| Crystal | Space group | System | Method | Remark | B_0 [GPa] | measured |
|---|---|---|---|---|---|---|
| Sr₂LiCuP₂ | Pmm2 | 1/1 SL | PET-OMat-S (machine-learned potential) | - | 51 | - |
| AgAu | Pmma | 3/3 SL | EAM (force field) | - | 120 | - |
| zinc-blende HgSe | F-43m | - | Stillinger-Weber (force field) | - | 52 | bulk modulus = 51.6 GPa (zinc blende, high-pressure elastic constant measurement) |
| TiVB₂ | Amm2 | 1/1 SL | PET-OMAD-S (machine-learned potential) | - | 218 | - |
| Ti6AlSn | P-3m1 | 2 + 2 superlattice | PET-MAD-S 1.6 (machine-learned potential) | - | 110 | - |
| ordered Cr₂Al₀.₅Ga₀.₅ | P4/nmm | 2/2 SL | DFT (PBEsol) | - | 206 | - |
| Pd₂Ga₃ | P3̄m1 | - | PET-OMat-S (machine-learned potential) | - | 98 | - |
| HfInN₂ | P4/mmm | 1/1 SL | PET-OMat-S (machine-learned potential) | - | 186 | - |
| Ba₂AgIrS₄ | C2/m | 1/1 SL | PET-MAD-S 1.6 (machine-learned potential) | - | 45 | - |
| Sc₂ZrO | P6₃/mmc | - | SevenNet-l3i5 (machine-learned potential) | doubtful: it relaxed to a cell whose proportions differ from the given one's by over 8% | 95 | - |
| Ta2Ti2WRu3 | P4/mmm | 4 + 4 superlattice | hybrid DFT (HSE06) | - | 247 | - |
| MgPtAl | P63/mmc | - | PET-OMat-S (machine-learned potential) | - | 106 | - |
| ordered Hf₀.₅Zr₀.₅NiSiGe | Pmm2 | 1/1 SL | MACE-MPA-0 (machine-learned potential) | - | 124 | - |
| TaFe₂Ni₂Zn | P4̄m2 | 2/2 SL | DFT-LDA | doubtful | 252 | - |
| zinc-blende CdSe | F-43m | - | DFT (r2SCAN) | - | 52 | CdSe (P63mc): bulk modulus = 53.4 GPa |
| ordered Hg₀.₇₅Zn₀.₂₅Se₀.₂₅S₀.₂₅Te₀.₅ | P3m1 | 1/1 SL | DFT (PBEsol) | - | 49 | - |
| BaPtInGe₂ | I4mm | - | DFT (PBEsol) | - | 79 | - |
| ordered Nb₂Co₂In₀.₅Ga₀.₅ | P4/m | 1/1 SL | MACE-MPA-0 (machine-learned potential) | - | 187 | - |
| Mo₄IrRhCo₂ | P4/mmm | 1/1 SL | DFT (PBEsol) | - | 298 | - |
| Pt2Mo-type MoNi₂ | - | - | DFT (r2SCAN) | - | 256 | - |
| Nd₂MnReGe₂ | P4̄m2 | 1/1 SL | PET-OMat-S (machine-learned potential) | - | 86 | - |
| HfMn₂Co₂Zn | P4̄m2 | 2/2 SL | DFT (r2SCAN) | doubtful | 61 | - |
| AgPtB | P6̄m2 | 2/2 SL | PET-OMat-S (machine-learned potential) | - | 154 | - |
| galena (PbS) | - | - | GAM | - | 46 | bulk modulus = 58.6 GPa (galena, single crystal, 298 K, adiabatic) |
| SnGeO4 | Cmmm | 1 + 1 superlattice | PET-OMat-S (machine-learned potential) | - | 185 | - |
| FeCoNiPt | Pmm2 | 1/1 SL | PET-OMat-S (machine-learned potential) | - | 139 | - |
| Rb2Zn2AsP | P-6m2 | 1 + 1 superlattice | DFT (PBEsol) | - | 37 | - |
| NbWIr₆ | P3̄m1 | 2/2 SL | MACE-MPA-0 (machine-learned potential) | - | 390 | - |
| Nb₂NiPt | Pmm2 | 1/1 SL | PET-OMat-S (machine-learned potential) | - | 205 | - |